r²SCAN gives Zr$_{4}$ScN$_{5}$ (I4/m) a r2SCAN resistivity of a square wire of width 8 nm at 300 K, including any spin-orbit correction of 19.4 uOhm cm, a Drude relaxation time at 300 K (r2SCAN, with any spin-orbit correction) of 6.2 fs, a phonon contribution to the resistivity at 77 K from Ziman's formula with the r2SCAN functional and any spin-orbit coupling (SOC) correction of 1.17 uOhm cm, an unscreened plasma frequency (r2SCAN, spin-orbit corrected where applicable) of 7.23 eV, a phonon-limited TCR at 300 K (r2SCAN, including any SOC correction) of 0.444 % per K and a resistivity anisotropy ρ$_{max}$/ρ$_{min}$ (r2SCAN, with any spin-orbit correction) of 1.27.
r²SCAN+rVV10 gives In3AsS3 (Cm) a calculated band-gap energy of 0.74 eV.
r²SCAN+rVV10 gives InMg$_{2}$AgTe$_{4}$ (I-42m) a B$_{0}$ of 41 GPa.
r²SCAN with independent particles and HSE06's gap, at long wavelengths predicts that WBa$_{2}$O$_{5}$ (Pnma) (gap: HSE06, wavelength: 589, thickness: 500) has a static refractive index in the independent-particle approximation of 2.07 and an IPA birefringence Δn(0) in the static limit of 0.033.
r²SCAN+rVV10 gives the (0001) surface of Bi2Ge2Se5 (P-3m1) a surface formation energy of 0.15 J m⁻².
RPBE predicts that lacunar spinel Nb$_{4}$GaSe$_{8}$ (compare: mixture) has a RPBE equilibrium volume of 23.20 A^3/atom, a RPBE enthalpy of formation ΔH$_{f}$ at 0 K of -0.749 eV per atom and a highest RPBE on-site magnetic moment of 0.00 μB. Experiment gives it a volume of 21.76 Å³/atom (diffraction).
r²SCAN+rVV10, from the Fermi surface gives SnZrMg$_{2}$ (P4/mmm) a mean plasma energy ħω_p of 4.07 eV.
strained cells' levels (r²SCAN, without spin-orbit coupling) gives ordered MgSiAs$_{0.5}$P$_{1.5}$ (C2) a hole deformation potential Ξ$_{h}$ of 1.9 eV.
r²SCAN predicts that La$_{3}$Si$_{4}$ (Immm) (remark: the magnetic order is undecided) has a maximum local magnetic moment of 0.10 μB, a volume magnetization μ$_{0M}$ of 0.04 T and a magnitude of the spin polarization at the Fermi level of 23 %.
r²SCAN predicts that Tc$_{2}$Si (I4/mmm) has a relative spread of the superconducting gap over the Fermi surface (r2SCAN, with any SOC correction) of 60 %, an intrinsic London penetration depth from r²SCAN, with any correction for spin-orbit coupling of 38 nm, a r2SCAN superconducting coherence length in the clean limit, including any spin-orbit correction of 633 nm, an electron–phonon coupling constant times mean square phonon energy (r2SCAN, including any spin–orbit correction) of 353 meV² and an ω$_{ln}$ of 25.5 meV.
r²SCAN+DMFT at 600 K with a fixed double counting predicts that Ru$_{4}$CoSi (P4/mmm) has a relative resistivity variation (assumed scattering rate 1/τ → 0.1/τ) of 70 %.
Meep, on r²SCAN+rVV10 with the gap of HSE06 gives Ge2Te3 (P-1) a wire-grid polarizer extinction ratio at 365 nm of 21.9 dB and a transmittance of the wire-grid polariser at a wavelength of 365 nm of 69 %.
Boltzmann equation in r²SCAN gives AlLa$_{2}$Te (C2/m) (temperature: 300) a mode-averaged phonon linewidth normalized by frequency at 300 K with the r2SCAN meta-GGA of 4.1 % and a relative coherence contribution to the lattice thermal conductivity at 300 K (BTE, r2SCAN) of 6.26 %.
r²SCAN predicts that a Ni$_{4}$NaH$_{8}$(310) slab (I-4m2) (nonmagnetic calculation) (remark: perhaps lowered by a distortion) has a surface formation energy of 0.58 J m⁻².
r²SCANh predicts that Ni$_{3}$O$_{5}$H$_{4}$ (Pnma) has an average volume per atom of 9.0 A^3/atom.
r²SCAN gives Ti$_{2}$CaO$_{4}$ (Cmcm) an average volume per atom of 10.7 A^3/atom. Experiment gives Ti2CaO4 (Cmcm) a volume of 10.87 Å³/atom (diffraction).
r²SCAN+rVV10 gives Rb2InTe2 (P21/c) a formation energy from the elements of -0.97 eV per atom.
r²SCAN+U predicts that VCs$_{2}$F$_{6}$ (Cmcm) (remark: the magnetic order is undecided) has a maximum local magnetic moment of 0.76 μB, a volume magnetization μ$_{0M}$ of 0.07 T and a min(E$_{non}$-FM) − E$_{FM}$ of 0.0 meV per magnetic atom.
HSE predicts that Si$_{2}$CN$_{4}$ (Aea2) has a calculated band-gap energy of 5.78 eV.
r²SCAN+U predicts that Ca$_{3}$Cu$_{2}$As$_{4}$O$_{16}$ (P1) has a magnetic moment of 0.00 μB/atom.
r²SCAN+rVV10 gives ZnCd$_{2}$Se$_{2}$S (Imm2) an average volume per atom of 25.1 A^3/atom.
r²SCAN+rVV10 predicts that Bi$_{4}$ThY$_{3}$ (Cmmm) has a B$_{0}$ of 65 GPa.
r²SCAN+rVV10 predicts that Pd$_{8}$Ge (I4/mmm) has a ratio of the second-largest to the largest principal plasma energy of 0.92, a flat-surface absorptance averaged over the solar spectrum of 28 %, a visible light transmittance of a film 10 nm thick of 23 %, a −ε′/ε″ (633 nm) of 0.63, a reflectivity R(λ = 633 nm) of 68 % and a polarised reflectance contrast ΔR at 633 nm of 3 points.
Boltzmann equation in r²SCAN, with Sr's mass set to 24.3 gives BeZn$_{2}$SrO$_{4}$ (I-42m) (temperature: 300, grain: 20, mass of: Sr, mass: 24.3) a mean LTC at 300 K and 20 nm grain size from BTE calculations with the r2SCAN meta-GGA after changing one element's atomic mass of 3.61 W m⁻¹ K⁻¹.
HSE06+D3 gives Ag$_{2}$GeTe$_{3}$ (Cmc2$_{1}$) a formation energy from the elements of -0.04 eV per atom.
DD-r²SCANH with spin-orbit coupling predicts that GaAlAsP (R3m) has a bandgap difference (lowest direct − fundamental, DD-r2SCANH) of 0.22 eV.
r²SCAN gives Cu$_{3}$LuS$_{3}$ (R-3) a shear modulus μ of 41 GPa and a Young's modulus E of 105 GPa.
r²SCANh predicts that BaRe$_{2}$O$_{8}$·H$_{2}$O (P-1) has a calculated smallest direct band-gap energy E$_{g}$,dir of 5.50 eV, a density of 5.19 g/cm³ and an energy above the convex hull of competing phases of -2 meV per atom.
r²SCAN+rVV10 predicts that AuGeTe (Pmn2$_{1}$) has a formation energy from the elements of -0.02 eV per atom.
r²SCAN gives spinel Ti$_{2}$LiO$_{4}$ a width of the transparency window above the lowest plasmon of 2.62 eV, a width of the hyperbolic energy window of 0.00 eV, a metric chroma (C*) of 17, a lightness L* of 30, an a* value of -6 and a b* of -16.
r²SCAN gives FeB-type TiSi (Pnma) a calculated band-gap energy of 0.00 eV. As measured, it has a band gap of 0 eV (metallic, no gap).
G₀W₀@r²SCAN predicts that Ag$_{2}$TeSe$_{2}$ (C2/m) has a hot-electron lifetime at 2 eV (G0W0) of 4.4 fs, an electron IMFP at 2 eV (G0W0) of 2.8 nm, an electron IMFP at 5 eV (G0W0) of 1.7 nm, an inelastic lifetime τ of 2 eV holes in the G0W0 approximation of 4.3 fs and an inelastic mean free path (IMFP) of 2 eV holes from G₀W₀ of 2.34 nm.